First-principles data

With HSE06 with spin-orbit coupling where it matters, averaged at 300 K, over all directions, we obtain for Cd3BeSe4 [I-42m] a mean hole mass in HSE06 of 0.73 mₑ. Calculations on Al5C3N(10-10) surface [No. 186] with r2SCAN meta-GGA yield a surface energy of 1.6 J/m2. With HSE06 hybrid DFT, we obtain for Te2O5 [No. 4] a calculated least direct gap of 3.54 eV and a calculated band gap with spin-orbit coupling of 3.28 eV. With r2SCAN meta-GGA, we obtain for MnPt5 [No. 12] a net magnetic moment of 0.0 μB/atom. Calculations on FeGeO3 clinopyroxene [No. 15] with r2SCAN+U yield a calculated band gap of 1.2 eV. Calculations on ordered GeTe0.5Se0.5 [No. 166] with r2SCANh yield a calculated band gap of 0.5 eV. With r2SCAN+rVV10, we obtain for TiMoB2(1 1 1) surface [No. 38] a surface energy of 3.5 J/m2. Calculations on ordered Ta0.5Nb0.5 [No. 65] with r2SCAN meta-GGA yield a formation energy of 0.0 eV/atom. Calculations on vanadium replacing Ga in ZnGaPS [No. 160] with the study of a defect (r2SCAN, against HSE06's band edges) yield a defect's formation energy in mid-gap, under the growth that favours it of 1.30 eV. With HSE06 hybrid DFT, we obtain for Ag2CdSnTe4 [No. 121] a calculated band gap of 0.6 eV. With r2SCAN meta-GGA, we obtain for MnP4 [No. 9] a net magnetic moment of 0.0 μB/atom. Calculations on Al2SnO5(1 1 0) surface [No. 63] with r2SCAN meta-GGA yield a surface energy of 1.1 J/m2. Calculations on Ag3SbO4 [No. 91] (NM calculation) with HSE06 hybrid DFT yield a calculated least direct gap of 1.46 eV and a density of 7.48 g/cm³. With r2SCAN meta-GGA, we obtain for the (021) surface of Gd24Ga7AlO48 [Cm] a surface energy of 1.1 J/m2. Calculations on Mg5In(0001) surface [No. 155] with r2SCAN meta-GGA (remark: on the Mg side of (0001), next to Mg) yield a barrier to splitting gaseous H2 in r2SCAN of 1.019 eV, an energy of H2's fragments side by side in r2SCAN of -0.21 eV and a transition-state energy for splitting H2 in r2SCAN of 1.02 eV. Calculations on TmCuS2 [No. 62] with r2SCAN+rVV10 yield a shear modulus of 37 GPa and a Young's modulus of 96 GPa. With r2SCAN meta-GGA, we obtain for Zr4WMo7O32(0 1 1) surface [No. 1] a surface energy of 0.6 J/m2. With DFT (PBEsol), we obtain for Nb4GaC2 [Cmcm] a formation energy of -0.6 eV/atom. With r2SCAN+rVV10, we obtain for BaAl(BO3)F2 [No. 190] a depth of the self-trapped hole's level of 2.81 eV and a hole self-trapping energy of 1.13 eV. With r2SCAN+rVV10, we obtain for K3Mg2Cl7 [No. 139] a bulk modulus of 31 GPa. Calculations on V_Ge[0] in CrGeO4 [No. 109] with r2SCAN meta-GGA yield a change of the net moment by a vacancy of -4 μB. With HSE06 hybrid DFT, we obtain for Cu2MgGeSe4 [No. 82] a calculated band gap of 1.4 eV. Calculations on chalcopyrite-type ZnSnP2 with r2SCAN meta-GGA yield a shear modulus of 44 GPa and a Young's modulus of 109 GPa. With r2SCAN meta-GGA, we obtain for interstitial H in Dy2Ir3Al9 [Cmcm] (remark: 4f moments left out) a binding energy of one added H atom of 0.46 eV, a volume that one added H atom takes up of 0.9 Å³ and a change of the cell's net moment with one H atom added of 0.00 μB. With r2SCAN meta-GGA, we obtain for SrCu2GeSe4 [No. 40] a formation energy of -0.8 eV/atom. With r2SCAN meta-GGA, we obtain for Zr2TiRh3(1 1 0) surface [No. 71] a surface energy of 2.0 J/m2. Measurements on TaTe2 (C2/m) find a volume of 26.32 Å³/atom (diffraction). Calculations on TaTe2 [No. 194] with DFT-LDA yield a volume of 25 Å³/atom. With r2SCAN meta-GGA, we obtain for Ca3Ag2Al7 [No. 166] a bulk modulus of 69 GPa. Calculations on LiRh2Ge(1 0 0) surface [No. 225] with r2SCAN meta-GGA yield a work function of 3.6 eV. With r2SCAN meta-GGA, we obtain for V_Sn[0] in NiAuSn2 [No. 164] a change of the net moment by a vacancy of 0.00 μB. Calculations on the (120) surface of Y17Bi6ScO36 [P1] with r2SCAN meta-GGA (remark: may be polar) yield a surface energy of 1.1 J/m2. With the study of a defect (r2SCAN+rVV10, against HSE06's band edges), we obtain for Cd_i in ordered Hg0.75Cd0.25Te [No. 215] a defect's formation energy in mid-gap, under the growth that favours it of 0.61 eV and an interstitial's formation energy in mid-gap, from its element of -0.10 eV.